RbMnCr2O8 [P-1] | r²SCAN+U | average QTAIM charge of Rb 0.92 e | average QTAIM charge of Mn 1.95 e | average QTAIM charge of Cr 2.21 e | average QTAIM charge of O -0.91 e
LaAuIn2 [Cmcm] | DFT (r2SCAN) | formation energy per atom -0.70 eV atom⁻¹
Sc₄TeSe₂ [Cmcm, No. 63] | DFT (r2SCAN) | V_zz at the Te nucleus 12.7 ×10²¹ V/m² | quadrupole asymmetry parameter for tellurium 0.76 | V_zz at the Se nucleus -3.79 ×10²¹ V/m² | quadrupole asymmetry parameter for selenium 0.23
La₂Pd₃InAl₄ [P4̄m2, No. 115] | DFT (r2SCAN) | colour parameter L* 79 | CIELAB red-green coordinate a* -3 | b* value 5 | colour coordinate C* (CIELAB) 6
normal spinel dimagnesium titanate [Fd3̄m, No. 227] | hybrid DFT (HSE06) | computed E_g (direct) 6.30 eV | computed fundamental gap including spin–orbit effects 6.30 eV
Sc₄Mg₅Ni₂ [P2/m, No. 10] | DFT (r2SCAN) | elastic tensor component C11 87.3 GPa | elastic tensor component C12 31.4 GPa | elastic tensor component C13 27.9 GPa | elastic tensor component C22 85.7 GPa | elastic tensor component C23 34.1 GPa | elastic tensor component C33 113 GPa
Y₂NiRh₂Si₃ [Amm2, No. 38] | DFT (r2SCAN) | yttrium 4d density of states at the Fermi energy per eV per yttrium atom 0.59 | nickel 3d density of states at the Fermi energy per eV per nickel atom 0.40 | rhodium 4d density of states at the Fermi energy per eV per rhodium atom 0.24 | silicon 3p density of states at the Fermi energy per eV per silicon atom 0.23
Zr₄ZnP [P4/mcc, No. 124] | DFT (r2SCAN) | plasma energy 3.12 eV | root-mean-square Fermi velocity 3.09 ×10⁵ m/s | ρλ 17.0 ×10⁻¹⁶ Ω m² | lowest plasma frequency ω_p 2.89 eV | largest intraband plasma frequency 3.53 eV | resistivity–mean free path product along the best axis 15.3 ×10⁻¹⁶ Ω m²
Y₄AuSe₃ [Cmmm, No. 65] | DFT (r2SCAN) | elastic tensor component C11 118 GPa | elastic tensor component C12 29.8 GPa | elastic tensor component C13 74.9 GPa | elastic tensor component C22 157 GPa | elastic tensor component C23 25.2 GPa | elastic tensor component C33 127 GPa
FeCoNiPt [Pmmm] | DFT (r2SCAN) | elastic tensor component C11 288 GPa | elastic tensor component C12 193 GPa | elastic tensor component C13 163 GPa | elastic tensor component C22 262 GPa | elastic tensor component C23 158 GPa | elastic tensor component C33 337 GPa
CaY₃Au₂ [Pmc2₁, No. 26] | DFT (r2SCAN) | colour parameter L* 75 | CIELAB red-green coordinate a* 1 | b* value 6 | colour coordinate C* (CIELAB) 6
Ti₄TaMo [C2/m, No. 12] | DFT (r2SCAN) | electronic density of states N(E_F) with SO coupling 1.19 per eV per atom
RhRuTe₆ [P1̄, No. 2] | r²SCAN+rVV10 | colour parameter L* 78 | CIELAB red-green coordinate a* -1 | b* value -2 | colour coordinate C* (CIELAB) 2
TiVSi [Pnma, No. 62] | DFT (r2SCAN) | absorptive part of the interband relative permittivity at 3 eV 17 | absorptive part of the interband relative permittivity at 5 eV 7.7
PrMg₁₂ [I4/mmm, No. 139] | DFT (r2SCAN) | colour parameter L* 91 | CIELAB red-green coordinate a* 1 | b* value -2 | colour coordinate C* (CIELAB) 2
Sr2CeIrO6 [P21/c] | DFT (r2SCAN) | plasma energy 0.41 eV | root-mean-square Fermi velocity 0.84 ×10⁵ m/s | ρλ 286 ×10⁻¹⁶ Ω m² | lowest plasma frequency ω_p 0.35 eV | largest intraband plasma frequency 0.46 eV | resistivity–mean free path product along the best axis 258 ×10⁻¹⁶ Ω m²
BaCoAtO₆ [P312, No. 149] | r²SCAN+U | V_zz at the Ba nucleus -16.9 ×10²¹ V/m² | quadrupole asymmetry parameter for barium 0.00 | magnitude of the Ba quadrupole coupling constant 96.2 MHz | highest pure quadrupole resonance frequency of barium 48.1 MHz | V_zz at the Co nucleus 1.56 ×10²¹ V/m² | quadrupole asymmetry parameter for cobalt 0.00
MnNiRuSn [F4̄3m, No. 216] | DFT (r2SCAN) | small-sphere absorption in water over the 400–700 nm range 14 μm²/μm³ | small-sphere absorption in water over the 700–1350 nm range 6.5 μm²/μm³
La₄Cu₃O₄Se₄ [I4̄2m, No. 121] | DFT (r2SCAN) | O 2p orbital occupancy per atom 4.7 | band center ε_2p − E_F of occupied O states -3.17 eV | Se 4p orbital occupancy per atom 4.8 | band center ε_4p − E_F of occupied Se states -2.80 eV
Bi₁₂NiO₂₀ [C2, No. 5] | r²SCAN+U | V_zz at the Ni nucleus -4.21 ×10²¹ V/m² | quadrupole asymmetry parameter for nickel 0.79 | magnitude of the Ni quadrupole coupling constant 16.5 MHz | highest pure quadrupole resonance frequency of nickel 9.07 MHz
Na₂RaSi₂O₆ [P2₁, No. 4] | DFT (r2SCAN) | V_zz at the Ra nucleus 21.2 ×10²¹ V/m² | quadrupole asymmetry parameter for radium 0.38
K₂NaLuP₂ [Ibam, No. 72] | DFT (r2SCAN) | non-SOC r2SCAN band gap 1.93 eV
Rb6AlSb3 [P21/m] | r²SCAN+rVV10 | V_zz at the Al nucleus 4.41 ×10²¹ V/m² | quadrupole asymmetry parameter for aluminum 0.19 | magnitude of the Al quadrupole coupling constant 15.6 MHz | highest pure quadrupole resonance frequency of aluminum 4.66 MHz
Na₂Ni₂USe₄ [P1̄, No. 2] | DFT (r2SCAN) | average Bader volume per Na atom 10.1 Å^3 | average Bader volume per Ni atom 13.7 Å^3 | average Bader volume per U atom 20.0 Å^3 | average Bader volume per Se atom 32.5 Å^3
Rb₄Cu₂SbP [Amm2, No. 38] | r²SCAN+rVV10 | electron effective mass along a 0.31 m₀ | m_e* along c 0.51 m₀ | electron effective mass along [010] 0.60 m₀
MgRh₆As₄ [P6̄m2, No. 187] | DFT (r2SCAN) | DOS at E_F 0.44 per eV per atom
manganese(II) aluminate [Imma, No. 74] | r²SCAN+U | bulk modulus B_0 206 GPa [experimental value: MnAl2O4 (Fd-3m): bulk modulus 200 GPa (single crystal, Brillouin scattering)]
C₁₁H₁₅N₅O₃ [P1̄, No. 2] | r²SCAN+rVV10 shifted to the HSE06 gap | n (λ = 589 nm, E at 12° to a) 1.54 | RI at 589 nm (⊥ ac plane) 1.91 | refractive index at 30° from [001] at a wavelength of 589 nm 1.94
RbLiCrCl6 [C2] | hybrid DFT (HSE06) | maximum absolute site-projected moment within Cr spheres 2.07 μ_B
CuInZrS₃ [P2₁/m, No. 11] | DFT (r2SCAN) | average QTAIM charge of Cu 0.44 e | average QTAIM charge of In 0.77 e | average QTAIM charge of Zr 2.13 e | average QTAIM charge of S -1.11 e
SrNiPdAs₂ [I4/mmm, No. 139] | DFT (r2SCAN) | G-modulus 45.2 GPa | E-modulus 118 GPa | Poisson's ratio ν 0.30 | ρ 7.28 g/cc | bulk modulus of elasticity 99.8 GPa | Ranganathan–Ostoja-Starzewski anisotropy index 0.19
Zr₅In₃Se [P6₃/mcm, No. 193] | DFT (r2SCAN) | unscreened Drude plasma energy 2.10 eV | smallest principal Drude plasma energy ħω_p 1.93 eV | energy of the lowest plasmon mode 15.55 eV | solar absorptance at zero transmittance 48 % | light transmittance τ_v of a 10 nm layer 27 % | hyperbolic bandwidth 0.00 eV